With PBEsol+DMFT at 600 K with a fixed double counting, paramagnetic, we obtain for NiCo<sub>3</sub> (space group Fm-3m, #225) (double counting: fixed, kelvin: 600) a DMFT-calculated electronic gap of the paramagnet of 0.0 eV, a m*/m<sub>band</sub> (DMFT) of 3.7, a coefficient of the T-linear electronic heat capacity per formula unit in DMFT of 184.0 mJ/(mol K²), a largest screened local moment along one axis from paramagnetic DMFT of 1.2 Bohr magnetons and a maximum DMFT instantaneous local moment √⟨m_z²⟩ of 1.74 Bohr magnetons. Calculations on Pt<sub>5</sub>TiGd<sub>2</sub>Se (space group I4/mmm, #139) with r²SCAN yield a maximum magnetic moment on an individual atom of 7.02 Bohr magnetons, a volume magnetization μ<sub>0M</sub> of 0.00 T, an absolute value of the spin polarization at E<sub>F</sub> of 0.0 % and an energy of the lowest non-ferromagnetic order relative to the ferromagnetic state of -4 meV per magnetic atom. With r²SCAN+U+rVV10, we obtain for Co<sub>2</sub>PO<sub>4</sub>F (space group C2/m, #12) a net magnetic moment μ of 0.00 μ_B/atom. With r²SCAN+rVV10, we obtain for Tl<sub>3</sub>LiCl<sub>4</sub> (space group I-43m, #217) a mass density of 5.95 g/cm³ and a cohesive energy of the solid of 3.14 eV per atom. Measurements on ZrS (P4/nmm) find a volume of 19.88 Å³/atom (diffraction). With PBE, we obtain for WC-type ZrS a volume per atom of 17.9 Å3/atom. With PBE, we obtain for AlPtLi<sub>2</sub> (space group F-43m, #216) a mass density of 7.07 g/cm³, an E<sub>compound</sub> − E<sub>competing</sub> phases of -71 meV per atom, a cohesive energy of the solid of 3.75 eV per atom and an electronic density of states at the Fermi level N(E<sub>F</sub>) of 0.35 per eV per atom. With r²SCAN, we obtain for Al<sub>2</sub>Os<sub>3</sub>Ge<sub>3</sub> (space group P-1, #2) a volume per atom of 15.1 Å3/atom. Calculations on SnZn<sub>2</sub>GeN<sub>4</sub> (space group I-42m, #121) with r²SCAN yield a mass density of 6.38 g/cm³, an E<sub>compound</sub> − E<sub>competing</sub> phases of 25 meV per atom and a cohesive energy of the solid of 3.84 eV per atom. With r²SCAN+U, we obtain for CoPbF<sub>6</sub> (space group R-3, #148) a mass density of 5.67 g/cm³ and an E<sub>compound</sub> − E<sub>competing</sub> phases of 17 meV per atom. Calculations on NbPd2 (space group Immm) with r²SCAN yield a net magnetic moment μ of 0.00 μ_B/atom. Calculations on Na<sub>3</sub>Ag<sub>2</sub>CuC<sub>6</sub>N<sub>6</sub> (space group C2/m, #12) with r²SCAN yield an E<sub>compound</sub> − E<sub>competing</sub> phases of 212 meV per atom. Calculations on Ru<sub>2</sub>SbS<sub>3</sub> (space group C2/m, #12) with HSE06 yield a theoretical band gap of 0.37 eV.